Simulation summary

PBE0 gives GaAl3P4 (Cm) a calculated band gap of 3.0 eV. DFT-PBE predicts that AlIn2AsSb2 (#6) (+1% biaxial strain in the (010) plane, other dimensions held) has an energy relative to the unstrained cell of 2.046 meV/atom and a mean in-plane stress, positive in tension of 1.020 GPa. MACE-MPA-0 (machine-learned potential) predicts that Ga2BAs3 (Imm2) has a volume of 20 Å³ per atom. DFT-PBE gives Al6Ni5Co (#10) (-2.4% biaxial strain in the (001) plane) a net moment of 0.0 μB per atom. rev-vdW-DF2 predicts that Ge4SSeTe2 (#6) has a hole mass (harmonic mean over directions) of 0.217 m_e. DFT-PBEsol predicts that TaMoN2 (P4/mmm) has an energy of formation of -0.7 eV per atom. GLLB-SC gives Ge2SSe (#11) (-0.75% uniaxial strain along [010]) a mean electron mass of 0.27 electron masses. DFT-PBEsol predicts that Zn2Mg2TeSe3 (#160) (remark: without LO-TO splitting) has a top optical phonon of 333 cm⁻¹. DFT-PBE gives AlYO3 (#74) a bulk modulus of 185 GPa. When AlYO3 (Pnma) is measured, the bulk modulus is 192 GPa (isothermal equation of state from diffraction to 8.8 GPa). TPSS gives KSrN (P42/mmc) a calculated band gap of 0.0 eV. vdW-DF2 predicts that MgZnSSe (P3m1) has an energy of formation of -1.3 eV per atom. r2SCANh predicts that ZnMgSbI (#156) has a calculated band gap of 0.6 eV. DFT-PBE gives Cu2LiRbTe2 (#164) a density of 5.268 g/cm³, a mean distance to the nearest neighbour of 2.845 Å, a lattice constant a of 4.439 Å, a lattice constant c of 8.768 Å and a mean distance from the Rb site to its 6 nearest neighbours of 3.658 Å. GFN1-xTB (tight binding) predicts that AgBr (#216) (+1% biaxial strain in the (001) plane) has a volume of 32 Å³ per atom. Measurements on unstrained AgBr (Fm-3m) find a volume of 24.07 Å³/atom (diffraction). DFT-PBEsol gives Ti4Zr3N7 (#12) (-0.8% uniaxial strain along [001]) a density of states within about 0.4 eV of the Fermi level of 0.397 states/eV per atom, an energy relative to the unstrained cell of 1.031 meV/atom and a uniaxial stress, positive in tension of -3.885 GPa. DFT-PBEsol predicts that SnSi2O6 (#21) has a density of 3.081 g/cm³, a mean distance to the nearest neighbour of 1.653 Å, a lattice constant a of 5.217 Å, a lattice constant b of 9.535 Å, a lattice constant c of 5.869 Å and a mean distance from the Sn site to its 4 nearest neighbours of 1.929 Å. PET-OMat-S+D3(BJ) (machine-learned potential) predicts that trigonal Te (P3221) (-2.25% biaxial strain in the (0001) plane) has a lowest optical phonon at the zone centre (negative if imaginary) of 76.96 cm⁻¹. DFT-PBEsol gives BiFeLaKO6 (#216) (on the lattice of KLaFeNbO6) a net moment of 0.3 μB per atom. MACE-MPA-0 (machine-learned potential) gives Zr2GeSiO8 (P3m1) a volume of 25 Å³ per atom. DFT-PBE predicts that RbO4I (#216) (at 6 GPa) has a lattice constant a of 7.838 Å, a density of 3.813 g/cm³, a shortest distance from Rb to its first shell of neighbours of 3.230 Å, a longest distance from Rb to its first shell of neighbours of 3.230 Å and a change in volume of -22.92 %. When RbO4I (tetragonal, I41/a) at ambient pressure is measured, the density is 3.918 g/cm³ (given as specific gravity). DFT-PBE predicts that Cs2FI (R-3m) (at 1.5 GPa) has a static permittivity of 7. DFT (r2SCAN) gives PbSiGe2 (#3) (on the lattice of SnSiGe2) a density of states within about 0.2 eV of the Fermi level of 0.364 states/eV per atom and a mean Fermi velocity of 10.71 10⁵ m/s. GFN1-xTB (tight binding) gives PbSi6C7 (I-4m2) a volume of 12 Å³ per atom. HSE06@PBE gives GeSi5N8 (#82) (+2% biaxial strain in the (110) plane, other dimensions held) a calculated smallest direct gap of 5.005 eV. DFT (r2SCAN) predicts that Al2LaP (#180) has a density of states within about 0.4 eV of the Fermi level of 0.544 states/eV per atom. PBE+D3(BJ) predicts that WZrS4 (P-6m2) has a density of 5.770 g/cm³, a mean distance to the nearest neighbour of 2.485 Å, a lattice constant a of 3.332 Å, a lattice constant c of 12.07 Å and a mean distance from the Zr site to its 6 nearest neighbours of 2.523 Å. PBE+D3(BJ) gives SnHfTe4 (#164) a volume of 30 Å³ per atom. GW (G₀W₀@PBE) predicts that ZrO2 (P42/nmc) (+1% uniaxial strain along [110]) has a calculated smallest direct gap of 5.592 eV. In the lab, ZrO2 (tetragonal, P42/nmc) shows a smallest direct gap of 5.87 eV (film, nanostructure, 5 nm layers in Al2O3 nanolaminate, Al2O3 absorption subtracted, optical transmission and reflection). WC predicts that PtBi4 (P4/nbm) (+3.6% shear strain between [110] and [001]) (remark: doubtful: it includes the strain energy of another functional's geometry) has an energy relative to the unstrained cell of 0.209 meV/atom. PBE+D3(BJ) gives GaIn3Se4 (#156) a calculated smallest direct gap of 0.260 eV. DFT-PBEsol predicts that ZnMg2O3 (#71) (+4.5% biaxial strain in the (001) plane) has a static permittivity of 21. DFT-PBE predicts that Sn4CuAu3 (#10) (-0.8% biaxial strain in the (010) plane) has a density of states within about 0.2 eV of the Fermi level of 0.349 states/eV per atom, an energy relative to the unstrained cell of 0.862 meV/atom and a mean in-plane stress, positive in tension of -0.707 GPa.